First-principles data

## BeLiSb (No. 216)
AFQMC on the volume (with the RPA's size correction and r2SCAN's curve) results
V_AFQMC: 16.65 Å³/atom
B_AFQMC: 62 GPa
expt.: BeLiSb (P63mc): volume 16.78 Å³/atom (diffraction)